Relaxed structures from a DFT study of Li on Sr's site in SrBi2Ta2O9 (Cmc21)

They can include metastable forms and reference structures, such as a clean host or a free molecule. Learned potentials proposed many of the starting structures, and made any amorphous part.

A periodic cell (Bi16LiO72Sr7Ta16, charge -1), relaxed in r2SCAN:
112
Lattice="0 0 -11.1166 0 11.1055 -5.5583 12.5713 -2.7764 0" pbc="T T T"
O 10.372 8.388 -15.518
O 1.695 8.379 -15.408
O 6.298 8.426 -15.106
O 8.619 4.546 -14.108
O 0.001 6.689 -14.08
O 3.952 7.323 -14.11
Ta 10.471 4.184 -14.016
Ta 2.101 6.96 -14.015
Sr 0.001 9.721 -13.993
Bi 5.015 3.973 -13.522
Bi 7.535 6.761 -13.529
Bi 5.035 9.544 -13.516
O 10.442 2.662 -12.778
O 2.13 5.438 -12.78
O 10.466 8.234 -12.775
O 1.646 2.694 -12.611
O 10.869 5.485 -12.621
O 1.704 8.262 -12.622
O 6.294 2.679 -12.325
O 6.268 5.455 -12.329
O 6.3 8.226 -12.333
O 8.651 0.967 -11.332
O 3.921 3.74 -11.339
O 0.002 4.459 -11.328
O 8.62 6.556 -11.338
O 3.953 9.34 -11.343
O 0.001 9.952 -11.309
Ta 10.502 1.364 -11.243
Ta 2.072 4.141 -11.244
Sr 0.001 6.958 -11.206
Ta 10.465 6.951 -11.234
Ta 2.106 9.729 -11.232
Bi 7.554 -1.202 -10.736
Bi 5.022 1.566 -10.741
Li 0.001 1.861 -10.745
Bi 7.54 4.347 -10.749
Bi 5.041 7.123 -10.739
O 2.197 0.063 -9.961
O 10.455 2.84 -9.975
O 2.127 5.618 -9.978
O 10.432 8.429 -9.999
O 10.95 0.032 -9.87
O 1.623 2.811 -9.867
O 1.714 8.384 -9.85
O 10.864 5.609 -9.848
O 6.293 2.876 -9.553
O 6.279 5.649 -9.553
O 6.298 8.436 -9.55
O 6.275 0.098 -9.545
O 12.57 -1.657 -8.553
O 8.65 -0.959 -8.575
O 3.923 1.816 -8.574
O 0.004 6.691 -8.562
Ta 10.498 -1.374 -8.484
Ta 2.077 1.403 -8.484
Ta 10.478 4.18 -8.454
O 8.624 4.548 -8.544
Ta 2.099 6.956 -8.451
O 3.952 7.328 -8.537
Sr 0.003 4.193 -8.415
Sr 0.002 9.72 -8.421
Bi 7.546 1.21 -7.956
Bi 5.025 3.986 -7.968
Bi 7.572 6.755 -7.941
Bi 5.01 9.527 -7.942
O 10.418 8.174 -7.261
O 2.105 -0.093 -7.217
O 10.462 2.674 -7.211
O 2.116 5.446 -7.214
O 10.883 -0.066 -7.069
O 1.687 2.709 -7.069
O 10.899 5.468 -7.065
O 1.676 8.243 -7.065
O 6.284 -0.106 -6.767
O 6.283 2.672 -6.771
O 6.281 5.453 -6.77
O 6.301 8.228 -6.766
O 8.627 1.003 -5.776
O 3.945 3.77 -5.774
O 0.001 4.413 -5.757
O 8.654 6.517 -5.806
O 3.919 9.3 -5.803
Sr 0 1.375 -5.652
Ta 10.479 1.37 -5.674
Ta 2.097 4.145 -5.673
Ta 10.51 6.966 -5.682
O 12.569 7.174 -5.742
Ta 2.063 9.744 -5.68
Sr 0 6.938 -5.639
Bi 7.563 -1.208 -5.158
Bi 5.014 1.566 -5.165
Bi 7.546 4.347 -5.189
Bi 5.019 7.128 -5.186
O 2.138 0.098 -4.439
O 10.457 2.862 -4.425
O 2.117 5.64 -4.429
O 10.879 0.06 -4.286
O 1.694 2.836 -4.284
O 10.875 5.601 -4.29
O 6.288 0.108 -3.987
O 6.286 2.875 -3.987
O 6.276 5.652 -3.999
O 12.57 -1.667 -3.076
O 8.657 -0.981 -2.988
O 3.916 1.787 -2.986
Ta 10.517 -1.376 -2.856
Ta 2.055 1.401 -2.855
Sr 0 4.174 -2.869
Bi 7.554 1.202 -2.401
O 2.147 -0.154 -1.701
O 10.926 -0.083 -1.495
O 6.28 -0.099 -1.207

A periodic cell (Bi16LiO72Sr7Ta16, charge +1), relaxed in r2SCAN with forces of up to 0.28 eV/Å left:
112
Lattice="0 0 -11.1166 0 11.1055 -5.5583 12.5713 -2.7764 0" pbc="T T T"
O 0.589 10.87 -16.321
O 1.664 8.402 -15.47
O 10.404 8.296 -15.433
O 6.335 8.389 -15.11
O 8.65 4.558 -14.201
O 0 6.708 -14.083
O 3.936 7.349 -14.131
Ta 10.492 4.172 -14.017
Ta 2.094 6.964 -14.008
Sr 12.561 6.972 -13.986
Bi 5.042 9.543 -13.56
Bi 5 3.937 -13.517
Bi 7.529 6.745 -13.539
O 2.133 5.447 -12.779
O 10.437 2.738 -12.709
O 10.85 5.539 -12.661
O 10.425 8.306 -12.673
O 1.636 2.65 -12.582
O 1.693 8.275 -12.639
O 6.343 2.688 -12.338
O 6.252 5.45 -12.332
O 6.3 8.226 -12.344
O 8.671 0.964 -11.361
O 3.908 3.723 -11.354
O 3.96 9.315 -11.354
Ta 2.056 4.104 -11.258
O 0.003 4.476 -11.332
O 8.593 6.553 -11.316
Ta 2.11 9.732 -11.255
O 0 9.951 -11.274
Ta 10.524 1.353 -11.225
Sr 12.555 4.19 -11.23
Ta 10.434 6.945 -11.236
Li 12.54 -0.982 -11.096
Bi 7.563 -1.226 -10.76
Bi 5.02 1.523 -10.77
Bi 7.504 4.309 -10.783
Bi 5.003 7.136 -10.816
O 1.908 0.068 -10.069
O 2.126 5.614 -9.974
O 10.966 -0.016 -9.891
O 10.466 2.777 -9.877
O 10.843 5.553 -9.874
O 10.454 8.327 -9.869
O 1.721 8.381 -9.863
O 1.601 2.832 -9.841
O 6.292 0.082 -9.571
O 6.273 2.846 -9.559
O 6.211 5.609 -9.567
O 6.311 8.386 -9.58
O 3.858 1.591 -8.73
O 8.647 -0.966 -8.597
Sr 12.543 6.944 -8.557
Ta 10.491 -1.379 -8.49
O 8.621 4.535 -8.516
O 0 6.725 -8.523
Ta 2.096 6.91 -8.51
O 3.924 7.342 -8.534
O 12.56 -1.628 -8.391
Sr 12.533 1.426 -8.415
Ta 2 1.461 -8.425
Ta 10.461 4.186 -8.443
Bi 7.453 6.762 -8.081
Bi 5.101 9.566 -8.054
Bi 7.536 1.206 -7.996
Bi 5.021 3.992 -7.978
O 2.113 -0.117 -7.253
O 2.102 5.477 -7.186
O 10.83 -0.016 -7.089
O 10.485 2.751 -7.109
O 10.623 8.221 -7.078
O 1.612 8.288 -7.055
O 1.759 2.73 -7.05
O 10.914 5.575 -7.043
O 6.303 -0.124 -6.788
O 6.254 2.648 -6.789
O 6.237 5.437 -6.815
O 6.288 8.217 -6.811
Ta 2.239 9.599 -5.793
O 8.604 1.005 -5.732
Ta 10.459 1.345 -5.661
O 3.966 3.778 -5.744
Sr 12.547 4.067 -5.671
O 0.013 4.345 -5.733
O 8.477 6.601 -5.722
Ta 10.256 6.913 -5.66
O 4.055 9.418 -5.65
Sr 12.549 -1.384 -5.649
Ta 2.121 4.167 -5.631
Bi 7.569 -1.201 -5.225
Bi 4.994 1.546 -5.161
Bi 7.486 4.251 -5.197
Bi 5.074 7.077 -5.192
O 2.165 0.112 -4.47
O 10.496 2.819 -4.37
O 10.963 5.624 -4.373
O 2.111 5.665 -4.424
O 10.85 0.01 -4.273
O 1.736 2.848 -4.26
O 6.284 0.045 -3.989
O 6.293 2.831 -3.997
O 6.256 5.606 -4.01
O 0.042 1.106 -3.071
O 3.937 1.78 -2.988
O 8.681 -1.053 -2.908
Ta 2.068 1.369 -2.863
Sr 0.001 4.164 -2.884
Ta 10.535 -1.397 -2.824
Bi 7.603 1.179 -2.391
O 2.25 -0.215 -1.749
O 10.97 -0.057 -1.495
O 6.312 -0.113 -1.237

A periodic cell (Bi16LiO72Sr7Ta16, charge +1), relaxed in r2SCAN with forces of up to 0.27 eV/Å left:
112
Lattice="0 0 -11.1166 0 11.1055 -5.5583 12.5713 -2.7764 0" pbc="T T T"
O 10.408 8.285 -15.38
O 1.711 8.399 -15.384
O 6.315 8.421 -15.1
O 8.624 4.556 -14.119
O 0.007 6.709 -14.053
O 3.955 7.314 -14.097
Ta 10.467 4.192 -13.999
Ta 2.107 6.922 -14.047
Sr 12.562 6.952 -14.018
Bi 5.023 4.015 -13.573
Bi 5.01 9.547 -13.566
Bi 7.518 6.787 -13.544
O 2.117 5.346 -12.848
O 10.469 2.8 -12.621
O 10.833 5.586 -12.637
O 1.734 8.209 -12.596
O 10.488 8.385 -12.617
O 6.292 2.722 -12.359
O 6.245 5.481 -12.325
O 6.291 8.269 -12.336
O 3.718 3.518 -11.621
O 0.074 4.435 -11.374
O 0.043 9.931 -11.355
O 3.962 9.352 -11.333
Ta 2.096 9.655 -11.295
O 8.612 1.047 -11.166
Ta 10.439 1.355 -11.217
Sr 12.507 4.199 -11.23
Ta 2.022 4.266 -11.164
O 8.639 6.68 -11.244
Ta 10.486 6.976 -11.216
Bi 7.542 -1.181 -10.758
Bi 5.019 1.554 -10.796
Bi 7.528 4.367 -10.754
Li 0.091 1.615 -10.743
Bi 5.019 7.168 -10.731
O 2.22 0.109 -9.994
O 2.304 5.655 -9.984
O 10.989 -0.034 -9.939
O 1.638 2.811 -9.911
O 10.547 2.767 -9.86
O 10.885 5.585 -9.857
O 1.737 8.405 -9.825
O 10.733 8.38 -9.817
O 6.263 2.914 -9.614
O 6.291 8.448 -9.562
O 6.25 0.083 -9.549
O 6.269 5.665 -9.544
O 8.66 -0.941 -8.593
O 3.941 1.843 -8.568
O 0.066 6.684 -8.588
Ta 10.505 -1.362 -8.496
O 0.023 1.136 -8.516
Ta 2.108 1.406 -8.483
O 8.65 4.516 -8.539
O 3.956 7.368 -8.495
Sr 12.549 1.404 -8.405
Ta 10.494 4.194 -8.444
Ta 2.092 6.999 -8.386
Sr 12.567 6.974 -8.412
Bi 7.562 1.215 -8.036
Bi 5.04 4.027 -7.979
Bi 7.562 6.787 -7.96
Bi 5 9.524 -7.925
O 2.156 -0.114 -7.245
O 2.107 5.432 -7.214
O 10.884 0.016 -7.121
O 10.557 2.775 -7.081
O 10.953 5.532 -7.091
O 10.385 8.287 -7.135
O 1.715 2.703 -7.049
O 1.659 8.237 -7.012
O 6.263 -0.064 -6.806
O 6.322 2.697 -6.825
O 6.295 5.473 -6.772
O 6.318 8.242 -6.763
O 8.619 1.039 -5.828
O 3.972 3.794 -5.781
O 8.675 6.51 -5.798
O 3.94 9.284 -5.78
Sr 12.549 -1.39 -5.719
Ta 10.455 1.358 -5.67
Ta 2.119 4.128 -5.67
O 0.026 4.336 -5.665
Ta 10.523 6.963 -5.67
Ta 2.08 9.752 -5.662
O 0.033 10.032 -5.737
Sr 12.555 4.114 -5.631
Bi 7.491 -1.242 -5.255
Bi 5.113 1.572 -5.318
Bi 7.596 4.39 -5.203
Bi 5.034 7.129 -5.206
O 2.073 0.116 -4.477
O 2.127 5.663 -4.461
O 10.821 -0.042 -4.323
O 10.468 2.765 -4.295
O 10.902 5.549 -4.322
O 1.805 2.84 -4.181
O 6.289 0.126 -4.05
O 6.332 2.848 -4.011
O 6.305 5.665 -4.004
O 8.514 -1.119 -2.992
Ta 2.274 1.267 -2.984
Sr 12.505 1.396 -2.906
O 4.046 1.736 -2.893
Ta 10.324 -1.348 -2.842
O 0.074 1.285 -2.734
Bi 7.456 1.275 -2.49
O 2.283 -0.245 -1.771
O 0.872 2.033 -1.687
O 10.721 0.062 -1.6
O 6.264 -0.048 -1.218

A periodic cell (Bi16LiO72Sr7Ta16, charge -1), relaxed in r2SCAN with forces of up to 0.14 eV/Å left:
112
Lattice="0 0 -11.1166 0 11.1055 -5.5583 12.5713 -2.7764 0" pbc="T T T"
O 10.383 8.354 -15.474
O 1.687 8.349 -15.404
O 6.294 8.419 -15.089
O 12.57 3.903 -14.054
O 8.619 4.546 -14.089
O 3.949 7.321 -14.089
Ta 10.471 4.183 -14.011
Sr 12.569 6.947 -13.997
Ta 2.096 6.96 -14.01
Bi 5.028 3.978 -13.522
Bi 7.545 6.756 -13.509
Bi 5.03 9.534 -13.503
O 10.441 2.656 -12.755
O 2.126 5.442 -12.745
O 10.434 8.243 -12.743
O 1.606 2.688 -12.589
O 10.871 5.487 -12.615
O 1.694 8.27 -12.619
O 6.287 2.671 -12.316
O 6.272 5.449 -12.316
O 6.303 8.226 -12.314
O 8.639 0.955 -11.313
O 12.566 1.653 -11.297
O 3.923 3.731 -11.318
O 8.618 6.539 -11.322
O 12.567 7.178 -11.291
O 3.948 9.32 -11.321
Li 12.569 -0.599 -11.183
Ta 10.477 1.373 -11.23
Ta 2.088 4.149 -11.232
Sr 12.568 4.172 -11.204
Ta 10.464 6.952 -11.229
Ta 2.103 9.729 -11.228
Bi 7.552 -1.21 -10.72
Bi 5.015 1.565 -10.725
Bi 7.541 4.348 -10.729
Bi 5.039 7.126 -10.723
O 10.431 8.406 -9.961
O 2.176 0.014 -9.902
O 10.953 0.015 -9.872
O 1.608 2.783 -9.877
O 10.439 2.825 -9.949
O 2.122 5.59 -9.939
O 1.7 8.36 -9.85
O 10.863 5.589 -9.847
O 6.272 0.091 -9.529
O 6.288 2.872 -9.539
O 6.279 5.649 -9.535
O 6.295 8.435 -9.53
O 8.654 -0.952 -8.566
O 3.908 1.818 -8.566
Ta 10.511 -1.373 -8.488
Ta 2.054 1.406 -8.489
O 12.567 3.9 -8.541
O 8.62 4.547 -8.53
O 3.947 7.318 -8.531
O 12.565 -1.662 -8.422
Sr 12.569 1.404 -8.423
Ta 10.474 4.183 -8.439
Sr 12.569 6.944 -8.426
Ta 2.092 6.96 -8.44
Bi 5.021 3.977 -7.952
Bi 7.548 1.197 -7.943
Bi 7.568 6.752 -7.928
Bi 5.004 9.521 -7.924
O 2.124 -0.074 -7.171
O 10.449 2.682 -7.184
O 2.11 5.468 -7.173
O 10.414 8.179 -7.229
O 10.866 -0.051 -7.062
O 1.696 2.735 -7.07
O 10.894 5.472 -7.058
O 1.673 8.253 -7.063
O 6.281 -0.111 -6.752
O 6.279 2.667 -6.753
O 6.281 5.445 -6.755
O 6.292 8.215 -6.75
O 8.616 0.999 -5.75
O 3.948 3.768 -5.75
O 8.656 6.504 -5.784
O 3.914 9.285 -5.78
Sr 12.566 -1.399 -5.66
Ta 10.47 1.363 -5.666
O 12.568 1.629 -5.727
Ta 2.094 4.138 -5.666
Ta 10.512 6.962 -5.669
O 12.567 7.142 -5.728
Ta 2.059 9.736 -5.669
Sr 0.002 6.926 -5.642
Bi 5.011 1.569 -5.16
Bi 7.552 4.347 -5.181
Bi 5.017 7.121 -5.17
Bi 7.554 -1.209 -5.147
O 2.132 0.066 -4.389
O 10.452 2.848 -4.398
O 2.113 5.617 -4.39
O 10.87 0.047 -4.273
O 1.691 2.816 -4.28
O 10.878 5.578 -4.283
O 6.277 0.104 -3.972
O 6.288 2.868 -3.972
O 6.277 5.641 -3.981
O 12.567 -1.673 -3.054
O 8.656 -0.982 -2.964
O 3.904 1.799 -2.97
Sr 12.566 1.402 -2.879
Ta 10.513 -1.378 -2.846
Ta 2.053 1.399 -2.846
Bi 7.538 1.198 -2.396
O 2.154 -0.139 -1.657
O 10.954 -0.096 -1.467
O 6.274 -0.11 -1.196

A periodic cell (Bi16LiO72Sr7Ta16, charge -1), relaxed in r2SCAN with forces of up to 0.14 eV/Å left:
112
Lattice="0 0 -11.1166 0 11.1055 -5.5583 12.5713 -2.7764 0" pbc="T T T"
O 10.393 8.365 -15.481
O 1.7 8.378 -15.404
O 6.297 8.435 -15.098
O 8.623 4.55 -14.107
O 0.006 6.698 -14.064
O 3.957 7.328 -14.103
Ta 10.475 4.192 -14.018
Ta 2.103 6.972 -14.017
Sr 0.004 9.735 -13.999
Bi 5.023 3.984 -13.523
Bi 7.54 6.771 -13.523
Bi 5.033 9.552 -13.508
O 10.45 2.672 -12.763
O 2.134 5.432 -12.784
O 10.448 8.264 -12.747
O 1.61 2.681 -12.583
O 10.869 5.503 -12.624
O 1.714 8.266 -12.616
O 6.296 2.685 -12.323
O 6.273 5.463 -12.325
O 6.306 8.237 -12.325
O 8.655 0.962 -11.338
O 3.925 3.739 -11.339
O 0.006 4.465 -11.311
O 8.621 6.557 -11.327
O 3.959 9.342 -11.329
O 0.005 9.964 -11.307
Ta 10.494 1.38 -11.239
Ta 2.086 4.164 -11.242
Sr 0.003 6.971 -11.211
Ta 10.466 6.963 -11.236
Ta 2.112 9.745 -11.233
Li 0.025 2.091 -11.058
Bi 7.555 -1.199 -10.732
Bi 5.02 1.576 -10.735
Bi 7.542 4.358 -10.744
Bi 5.039 7.137 -10.73
O 10.441 2.834 -9.959
O 2.144 5.626 -9.977
O 10.434 8.417 -9.968
O 10.972 0.023 -9.887
O 2.182 0.055 -9.941
O 1.617 2.815 -9.873
O 10.872 5.605 -9.854
O 1.712 8.39 -9.848
O 6.279 0.107 -9.541
O 6.291 2.889 -9.55
O 6.281 5.661 -9.547
O 6.302 8.444 -9.54
O 8.664 -0.942 -8.583
O 3.919 1.829 -8.579
O 0.007 6.688 -8.56
Ta 10.514 -1.364 -8.495
O 0.005 1.127 -8.457
Ta 2.065 1.415 -8.493
O 8.627 4.559 -8.542
O 3.955 7.334 -8.539
Sr 0.003 4.194 -8.419
Ta 10.479 4.192 -8.449
Ta 2.1 6.969 -8.448
Sr 0.003 9.729 -8.429
Bi 7.549 1.217 -7.952
Bi 5.024 3.991 -7.962
Bi 7.565 6.764 -7.939
Bi 5.011 9.54 -7.936
O 2.132 -0.085 -7.207
O 10.465 2.696 -7.195
O 2.126 5.455 -7.21
O 10.424 8.198 -7.233
O 10.874 -0.036 -7.076
O 1.705 2.725 -7.064
O 10.899 5.484 -7.067
O 1.682 8.251 -7.062
O 6.289 -0.101 -6.763
O 6.277 2.673 -6.768
O 6.283 5.458 -6.766
O 6.299 8.233 -6.761
O 8.623 1.018 -5.764
O 3.953 3.776 -5.753
O 8.659 6.522 -5.793
O 3.921 9.306 -5.793
Sr 0 1.389 -5.668
Ta 10.478 1.374 -5.676
Ta 2.101 4.153 -5.672
O 0.006 4.416 -5.749
Ta 10.515 6.971 -5.678
Ta 2.062 9.752 -5.68
O 0.005 9.936 -5.742
Sr 0.001 6.939 -5.64
Bi 7.559 -1.2 -5.153
Bi 5.01 1.581 -5.161
Bi 7.552 4.36 -5.184
Bi 5.017 7.138 -5.181
O 2.145 0.101 -4.423
O 10.469 2.864 -4.412
O 2.117 5.648 -4.425
O 10.875 0.06 -4.289
O 1.697 2.843 -4.274
O 10.885 5.593 -4.29
O 6.282 0.113 -3.98
O 6.29 2.882 -3.983
O 6.281 5.66 -3.992
O 0.003 1.112 -3.078
O 8.664 -0.968 -2.976
O 3.91 1.808 -2.972
Ta 10.522 -1.367 -2.856
Ta 2.053 1.415 -2.852
Sr -0.001 4.189 -2.876
Bi 7.549 1.211 -2.401
O 2.153 -0.144 -1.691
O 10.965 -0.074 -1.494
O 6.281 -0.095 -1.206

A periodic cell (Bi16LiO72Sr7Ta16, charge +1), relaxed in r2SCAN with forces of up to 0.48 eV/Å left:
112
Lattice="0 0 -11.1166 0 11.1055 -5.5583 12.5713 -2.7764 0" pbc="T T T"
O 10.32 8.368 -15.46
O 1.727 8.336 -15.398
O 6.371 8.468 -15.115
Ta 10.482 4.238 -14.071
O 8.616 4.539 -14.122
O 0.001 6.713 -14.081
O 3.958 7.258 -14.084
Ta 2.114 6.913 -13.988
Sr 0.076 9.635 -13.991
Bi 5.107 9.582 -13.551
Bi 5.02 4.006 -13.525
Bi 7.562 6.723 -13.501
O 10.473 2.678 -12.825
O 2.01 5.417 -12.702
O 10.23 8.201 -12.734
O 1.618 2.658 -12.563
O 10.846 5.478 -12.612
O 1.719 8.239 -12.601
O 6.276 2.684 -12.337
O 6.269 5.449 -12.314
O 6.327 8.239 -12.34
O 8.593 1.029 -11.466
Ta 10.436 1.475 -11.353
O 12.521 7.186 -11.353
O 3.897 3.741 -11.299
O 8.612 6.481 -11.265
O 3.954 9.349 -11.305
Li 0.847 1.256 -11.228
Ta 2.06 4.088 -11.201
Sr 12.566 4.141 -11.2
Ta 10.468 6.9 -11.157
Ta 2.116 9.691 -11.226
O 12.454 1.576 -11.127
Bi 7.53 -1.162 -10.961
Bi 5.079 1.56 -10.777
Bi 5.055 7.132 -10.765
Bi 7.568 4.376 -10.722
O 10.344 2.919 -10.032
O 10.432 8.419 -9.978
O 2.096 0.055 -9.942
O 2.083 5.565 -9.923
O 1.659 8.357 -9.851
O 1.664 2.73 -9.832
O 10.887 5.602 -9.798
O 10.505 0.107 -9.717
O 6.377 0.103 -9.588
O 6.302 8.434 -9.552
O 6.287 2.874 -9.513
O 6.262 5.648 -9.532
O 9.191 -0.337 -9.14
O 3.925 7.322 -8.561
O 12.525 -1.704 -8.46
O 3.996 1.719 -8.496
O 12.546 3.871 -8.527
O 8.609 4.563 -8.513
Ta 2.083 6.939 -8.457
Ta 10.675 -1.55 -8.382
Ta 2.183 1.382 -8.442
Sr 12.559 1.371 -8.423
Ta 10.464 4.15 -8.426
Sr 12.568 6.958 -8.39
Bi 7.498 1.404 -7.98
Bi 5.016 4.074 -7.959
Bi 7.568 6.772 -7.958
Bi 5.001 9.532 -8.015
O 2.099 -0.109 -7.184
O 10.429 2.604 -7.248
O 2.107 5.472 -7.163
O 10.383 8.184 -7.242
O 1.689 2.689 -7.073
O 1.674 8.268 -7.064
O 10.84 -0.154 -7.002
O 10.882 5.451 -7.035
O 6.373 -0.104 -6.854
O 6.262 2.742 -6.756
O 6.253 5.5 -6.761
O 6.305 8.28 -6.784
O 12.568 1.601 -5.767
O 3.931 3.766 -5.775
O 8.648 6.517 -5.792
O 3.941 9.346 -5.773
O 8.599 1.037 -5.711
Ta 10.451 1.35 -5.666
Ta 2.079 4.14 -5.671
Ta 10.506 6.984 -5.696
O 12.555 7.214 -5.725
Ta 2.091 9.684 -5.666
Sr 0.019 1.372 -5.584
Sr 0.006 6.907 -5.648
Bi 4.974 1.613 -5.165
Bi 7.549 4.378 -5.196
Bi 5.054 7.161 -5.163
Bi 7.567 -1.174 -5.142
O 2.09 0.043 -4.379
O 10.478 2.877 -4.45
O 2.095 5.581 -4.368
O 10.864 0.066 -4.254
O 1.688 2.815 -4.274
O 10.892 5.619 -4.287
O 6.237 0.101 -4.012
O 6.257 2.903 -3.988
O 6.279 5.663 -3.976
O 12.552 -1.646 -3.023
O 8.631 -0.969 -2.976
O 3.908 1.783 -3.01
Ta 2.058 1.39 -2.872
Sr 0.002 4.162 -2.872
Ta 10.5 -1.354 -2.836
Bi 7.524 1.263 -2.48
O 2.106 -0.084 -1.602
O 10.868 -0.063 -1.467
O 6.239 -0.063 -1.271

A periodic cell (Bi16LiO72Sr7Ta16, charge +1), relaxed in r2SCAN with forces of up to 0.40 eV/Å left:
112
Lattice="0 0 -11.1166 0 11.1055 -5.5583 12.5713 -2.7764 0" pbc="T T T"
O 10.226 8.398 -15.513
O 1.654 8.385 -15.418
O 6.278 8.353 -15.093
O 8.619 4.595 -14.168
O 12.545 3.907 -14.078
Ta 10.479 4.282 -14.093
O 3.928 7.3 -14.134
Ta 2.076 6.972 -14.017
Sr 0.023 9.793 -14.011
Bi 5.066 3.955 -13.57
Bi 7.521 6.764 -13.54
Bi 4.991 9.532 -13.504
O 10.328 2.711 -12.824
O 10.53 8.195 -12.762
O 2.052 5.473 -12.739
O 1.652 2.733 -12.585
O 10.858 5.486 -12.613
O 1.709 8.304 -12.645
O 6.365 2.652 -12.387
O 6.267 5.453 -12.337
O 6.258 8.212 -12.33
Ta 10.667 1.56 -11.372
O 3.998 3.804 -11.372
O 3.928 9.411 -11.388
O 8.617 6.578 -11.321
O 12.566 7.162 -11.284
O 12.528 1.673 -11.237
Ta 2.187 4.143 -11.248
Ta 10.472 6.93 -11.188
Sr 0.057 7.034 -11.196
Ta 2.08 9.76 -11.225
Li 0.533 1.222 -10.85
Bi 5.162 1.472 -10.853
Bi 7.565 4.381 -10.755
Bi 7.549 -1.386 -10.696
Bi 5.035 7.104 -10.741
O 9.116 0.665 -10.365
O 10.467 2.993 -10.073
O 2.07 0.099 -9.965
O 2.16 5.641 -9.975
O 10.449 8.459 -10.013
O 1.739 2.847 -9.86
O 10.439 0.148 -9.843
O 10.891 5.652 -9.809
O 1.726 8.408 -9.849
O 6.319 0.042 -9.581
O 6.356 2.819 -9.602
O 6.269 5.638 -9.566
O 6.28 8.431 -9.554
O 12.421 -1.48 -8.758
O 0.013 6.679 -8.554
Ta 2.134 1.444 -8.481
O 3.959 1.724 -8.486
O 8.634 4.586 -8.547
Ta 2.095 6.965 -8.454
O 3.945 7.388 -8.492
Ta 10.425 -1.459 -8.403
O 8.544 -1.124 -8.398
Sr 12.56 1.368 -8.422
Ta 10.489 4.198 -8.441
Sr 0.011 9.788 -8.412
Bi 7.574 1.13 -7.977
Bi 5.067 3.957 -8.01
Bi 7.589 6.741 -7.95
Bi 5.045 9.498 -7.936
O 10.448 2.654 -7.258
O 10.346 8.221 -7.268
O 1.962 -0.027 -7.203
O 2.115 5.481 -7.195
O 10.832 -0.078 -7.06
O 1.657 2.731 -7.089
O 10.917 5.492 -7.061
O 1.65 8.29 -7.06
O 6.226 -0.094 -6.765
O 6.307 2.662 -6.798
O 6.27 5.448 -6.798
O 6.315 8.227 -6.728
O 12.568 1.627 -5.76
O 3.951 3.773 -5.817
O 8.649 6.485 -5.83
O 3.925 9.35 -5.759
O 8.605 0.995 -5.728
Ta 10.453 1.379 -5.682
Ta 2.107 4.155 -5.69
Sr 0.001 6.922 -5.665
Ta 10.506 7.029 -5.71
O 12.525 7.315 -5.736
Ta 2.079 9.726 -5.688
Sr -0.001 1.395 -5.626
Bi 5.035 1.553 -5.293
Bi 7.555 -1.269 -5.22
Bi 7.579 4.363 -5.24
Bi 5.001 7.059 -5.19
O 10.444 2.906 -4.463
O 2.094 0.11 -4.401
O 2.1 5.623 -4.409
O 10.874 0.098 -4.284
O 1.726 2.835 -4.289
O 10.909 5.658 -4.302
O 6.257 0.084 -4.038
O 6.338 2.793 -4.016
O 6.262 5.608 -4.023
O 8.62 -0.997 -3.115
O 12.526 -1.576 -3.008
Ta 10.484 -1.339 -2.883
O 3.93 1.787 -2.925
Sr 0.045 4.166 -2.948
Ta 2.09 1.429 -2.848
Bi 7.502 1.198 -2.661
O 2.12 -0.106 -1.658
O 10.708 0.03 -1.51
O 6.419 -0.053 -1.192
